Lu3Be2Si3 (space group Cmcm) | r2SCAN | bulk modulus K: 98 GPa
Sc2Hf2Mn6NiAl (space group P-3m1) | r2SCAN | bulk modulus K: 90 GPa
arsenopyrite-type rhodium diphosphide | r2SCAN+rVV10 | bulk modulus K: 186 GPa
bismuth ferrite (BiFeO$_3$) (space group Cc, #9) | r2SCAN | bulk modulus K: 73 GPa [experimental value: BiFeO3 (R3c): bulk modulus 100 GPa (powder, synchrotron XRD in a diamond anvil cell at room temperature)]
Al2IrO6 (space group P-31m) | r2SCAN+rVV10 | bulk modulus K: 78 GPa
Cu$_{19}$Pd$_7$Pt$_6$ (space group Fm$\bar{3}$m, #225) | r2SCAN | bulk modulus K: 187 GPa
Rh2NbSn (space group I4/mmm) | r2SCAN | bulk modulus K: 212 GPa
AlCr$_3$Te$_6$ (space group P$\bar{3}$1m, #162) | r2SCAN | bulk modulus K: 46 GPa
Ba$_2$CaPb$_2$Sn$_4$ (space group C2/m, #12) | r2SCAN+rVV10 | bulk modulus K: 38 GPa
germania (GeO$_2$) (space group C2/m, #12) | r2SCAN | bulk modulus K: 108 GPa [experimental value: GeO2 (tetragonal, P42/mnm): bulk modulus 259 GPa]
Ir$_2$Ta (space group I4$_1$/amd, #141) | r2SCAN | bulk modulus K: 324 GPa
lithium chloride (LiCl) (space group P6$_3$/mmc, #194) | r2SCAN | bulk modulus K: 35 GPa [experimental value: LiCl (rocksalt, Fm-3m): bulk modulus 29.8 GPa (298 K, isothermal, from compiled compressibilities)]